{"compound": "LiNiB", "space_group": "Cmcm", "system": "no spin", "method": "r²SCAN", "formation enthalpy [eV/atom]": -0.1}
{"compound": "LuSn₂", "space_group": "Cmcm, orthorhombic", "method": "r²SCAN", "formation enthalpy [eV/atom]": -0.5}
{"compound": "LiSiS", "space_group": "P-3m1", "method": "HSE", "formation enthalpy [eV/atom]": -0.9}
{"compound": "LiBa₂Bi₃", "space_group": "P2₁/m, monoclinic", "method": "r2SCAN+rVV10", "formation enthalpy [eV/atom]": -0.8}
{"compound": "CaWP₂", "space_group": "P6₃/mmc, hexagonal", "method": "r2SCAN+rVV10", "formation enthalpy [eV/atom]": -0.8}
{"compound": "BiNbO₄", "space_group": "I4₁/amd, tetragonal", "method": "r²SCAN", "formation enthalpy [eV/atom]": -2.2}
{"compound": "Y₂Ge₂O₇", "space_group": "Cmc2₁, orthorhombic", "system": "no spin", "method": "r²SCAN", "formation enthalpy [eV/atom]": -2.7}
{"compound": "TcP", "space_group": "P-6m2", "method": "r²SCAN", "formation enthalpy [eV/atom]": -0.5}
{"compound": "Cs₂OsO₄", "space_group": "Pnma, orthorhombic", "method": "r²SCAN", "formation enthalpy [eV/atom]": -1.5}
{"compound": "ScOBr", "space_group": "Cmcm, orthorhombic", "method": "r2SCAN+rVV10", "formation enthalpy [eV/atom]": -3.1}
{"compound": "Na5AgSb2S6", "space_group": "Pm", "method": "HSE", "formation enthalpy [eV/atom]": -0.8}
{"compound": "Ce₂N₂Se", "space_group": "P3̄m1, trigonal", "method": "r²SCAN", "formation enthalpy [eV/atom]": -1.9}
{"compound": "CsRbO", "space_group": "R3m, rhombohedral", "method": "r2SCAN+rVV10", "formation enthalpy [eV/atom]": -1.1}
{"compound": "Li₃GaSiO₅", "space_group": "Pna2₁, orthorhombic", "method": "r²SCAN", "formation enthalpy [eV/atom]": -2.5}
{"compound": "ordered AlI₀.₅Br₀.₅", "space_group": "Cm, monoclinic", "method": "r2SCAN+rVV10", "formation enthalpy [eV/atom]": -0.4}
{"compound": "K₂(ClF₄)(HF₂)", "space_group": "C2/m, monoclinic", "method": "HSE", "formation enthalpy [eV/atom]": -1.8}
{"compound": "TlPb₃S₄", "space_group": "Fm3̄m, cubic", "method": "r²SCAN", "formation enthalpy [eV/atom]": -0.6}
{"compound": "Dion–Jacobson layered perovskite RbCa₂Ta₃O₁₀", "method": "r²SCAN", "formation enthalpy [eV/atom]": -3.1}
{"compound": "SrCaAu2", "space_group": "Fm-3m", "method": "GGA-PBEsol", "formation enthalpy [eV/atom]": -0.7}
{"compound": "ScCu2Si2", "space_group": "I4/mmm", "method": "r²SCAN", "formation enthalpy [eV/atom]": -0.5}
{"compound": "TiSe₂", "space_group": "R3̄m, rhombohedral", "method": "r2SCAN+D4", "formation enthalpy [eV/atom]": -1.3}
{"compound": "PbF₂", "space_group": "P6₃mc, hexagonal", "method": "r²SCAN", "formation enthalpy [eV/atom]": -2.5, "experiment": "PbF2 (orthorhombic, Pnma): formation enthalpy -664 kJ/mol, or -2.294 eV/atom"}
{"compound": "YRhBi", "space_group": "F4̄3m, cubic", "method": "r2SCAN+rVV10", "formation enthalpy [eV/atom]": -0.8}
{"compound": "Lu₂YS₄", "space_group": "C2/m, monoclinic", "method": "GGA-PBEsol", "formation enthalpy [eV/atom]": -2.1}
{"compound": "ordered PdCd₀.₅Zn₀.₅", "space_group": "P4/mmm, tetragonal", "method": "r²SCAN", "formation enthalpy [eV/atom]": -0.5}
{"compound": "AgSCN", "space_group": "R3m, rhombohedral", "method": "r²SCAN", "formation enthalpy [eV/atom]": 0.2, "experiment": "AgSCN (thiocyanate, C2/c): formation enthalpy 21 kcal/mol (298 K)"}
{"compound": "Cs3LuF6", "space_group": "Fm-3m", "method": "r²SCAN", "formation enthalpy [eV/atom]": -3.5}
{"compound": "MnS₂", "space_group": "Pnnm, orthorhombic", "method": "r2SCAN+rVV10", "formation enthalpy [eV/atom]": -0.7, "experiment": "MnS2 (Pa-3): formation enthalpy -0.72 eV/atom (298 K, thermochemical tables)"}
{"compound": "ThB₂C", "space_group": "R3̄m, rhombohedral", "method": "r2SCAN+rVV10", "formation enthalpy [eV/atom]": -0.6}
{"compound": "PbSe", "space_group": "Cmcm", "method": "r2SCAN+rVV10", "formation enthalpy [eV/atom]": -0.6, "experiment": "PbSe (cubic, Fm-3m): formation enthalpy -100 kJ/mol (298 K)"}
{"compound": "PaPtP", "space_group": "P6̄m2, hexagonal", "method": "GGA-PBEsol", "formation enthalpy [eV/atom]": -1.2}
{"compound": "Rb₂HfSe₃", "space_group": "C2/c, monoclinic", "method": "r2SCAN+rVV10", "formation enthalpy [eV/atom]": -1.6}